First-principles data

- rhombohedral HfLi8O6 [R-3], at a pressure of 2.5 GPa: LDA (remark: doubtful) mean electron effective mass 1.49 electron masses
- hexagonal La2O3 [P-3m1], -1.5% biaxial strain in the (11-20) plane: PBEsol (remark: without LO-TO splitting) highest zone-center phonon frequency 445 cm⁻¹ [experiment: unstrained La2O3 (P-3m1): highest zone-centre phonon = 408 cm⁻¹ (single crystal, Raman spectroscopy)]
- trigonal ordered Si0.25Ge0.75 [P3m1], under biaxial strain of -1.5% in the (0001) plane: MACE-MPA-0 (machine-learned potential) volume 22.1 Å³ per atom
- SiSn [F-43m]: PET-MAD-S 1.6 (machine-learned potential) energy relative to the R3m structure -4.11 meV/atom